Simulation summary

compound	symmetry	observed	method	volume [A^3/atom]
TaB	Pnma	TaB (Cmcm): volume 11.21 Å³/atom (diffraction)	PBEsol	11.1
ZnIn2SiP4	I-42m	-	r2SCAN	22.2
ThCuBeSi2	I-4m2	-	r²SCAN+rVV10	16.0
CsNaO	Pmn21	-	r²SCAN+rVV10	22.4
AgHg	P-6m2	-	r2SCAN	19.9
CsCdIn6	R-3m	-	r2SCAN	33.1
BaSrBiTaO6	P21	-	r2SCAN	15.4
K2(NO2)Cl	Pmc21	-	HSE06+D3	18.9
Na4BiH	Cmc21	-	r2SCAN	23.9
YScO3	R3c	-	r2SCAN	12.8
Ni3Ga2Si	P6/mmm	-	r2SCAN	13.5
KAlO2	Ima2	KAlO2 (Pbca): volume 14.35 Å³/atom (300 K, diffraction)	r²SCAN+rVV10	14.2
ThRh2B2C	I4/mmm	-	r2SCAN	12.7
Ba2Ge2HF	R3m	-	r2SCAN	24.0
Li3AuH	Pm-3m	-	r2SCAN	12.2
InAlSiO4	Pnma	-	r²SCAN+rVV10	14.4
NaYTe2	R-3m	-	HSE06	31.7
NaPtGa2	Fm-3m	-	r2SCAN	15.8
LuHf5CoTe2	Amm2	-	r²SCAN+rVV10	20.6
ScHBrF	Cmc21	-	HSE06+D3	14.8
CuAu-ordered CuInS2	P-4m2	CuInS2 (I-42d): volume 21.20 Å³/atom (diffraction)	r2SCAN	21.2
PaOs3	Pm-3m	-	PBEsol	16.4
Cu3NbSe2S2	Cmm2	-	HSE06	22.5
sperrylite (PtAs2)	-	volume 17.70 Å³/atom (diffraction)	r2SCAN	18.1
ZrSnTe	P4/nmm	-	r²SCAN+rVV10	24.2
PdZrTe4	Pc	-	r2SCAN	30.1
BaCa2Au4	Immm	-	PBE	27.3
TiO2	Cmmm	TiO2 (P42/mnm): volume 10.38 Å³/atom (diffraction)	r2SCAN	11.2
SrAlGe	P-6m2	-	r2SCAN	25.4
L12 LiAu3	-	volume 15.68 Å³/atom (diffraction)	PBEsol	15.8
Cs2RbKCl4	P4/mmm	-	r²SCAN+rVV10	31.3
normal spinel Mg2TiO4	-	-	r2SCAN	10.5